{"formula": "Au2Cd3In", "sg": "Pmc21, orthorhombic", "case": "(102) surface plane", "xc": "r2SCAN meta-GGA", "surface energy per unit area [J m⁻²]": 0.6}
{"formula": "sulvanite Cu3NbSe4", "xc": "HSE06 hybrid DFT", "computed E_g^dir [eV]": 2.71, "experiment": "smallest direct gap = 2.45 eV (powder, optical absorption)"}
{"formula": "Gd4Co3Ga16", "sg": "P4/mmm", "xc": "r2SCAN meta-GGA", "G [GPa]": 66, "tensile modulus [GPa]": 161}
{"formula": "Ag2SiTe2Se", "sg": "Cmc21", "xc": "r2SCAN meta-GGA", "ρ [g/cc]": 5.63, "energy relative to competing phases [meV atom⁻¹]": 62, "cohesive energy [eV atom⁻¹]": 3.07}
{"formula": "NiSn(BO3)2", "sg": "R-3, rhombohedral", "xc": "r2SCAN+U with the gap of HSE06, with independent particles", "extinction coefficient k of the film at 365 nm": 0.00, "real part of the film's complex refractive index at 365 nm": 1.89}
{"formula": "NaPr3Ge4O13", "sg": "P-1, triclinic", "xc": "r2SCAN meta-GGA", "V/N [Å3/atom]": 13}
{"formula": "ordered SnTe0.5S0.5", "sg": "Pm, monoclinic", "xc": "r2SCAN+rVV10", "enthalpy of formation [eV atom⁻¹]": -0.3}
{"formula": "stannite CuZn2GaSe4", "case": "temperature: 300", "xc": "DFT (PBEsol)", "PBEsol phonon thermal conductivity in the c direction at 300 K from the Boltzmann transport equation [W m-1 K-1]": 11.02}
{"formula": "Ag2Se", "sg": "P212121", "xc": "r2SCAN meta-GGA", "computed bandgap energy [eV]": 0.0, "experiment": "band gap = 0.15 eV (β, orthorhombic, bulk)"}
{"formula": "MgPd2Sb", "sg": "Fm-3m, cubic", "case": "(210) surface plane", "xc": "r2SCAN meta-GGA", "surface energy per unit area [J m⁻²]": 0.9}
{"formula": "ilmenite-type ZnGeO3", "xc": "HSE06 with spin-orbit coupling", "computed bandgap energy [eV]": 4.4}
{"formula": "Li3DyP2", "sg": "P-3m1", "xc": "r2SCAN meta-GGA", "G [GPa]": 57, "tensile modulus [GPa]": 134}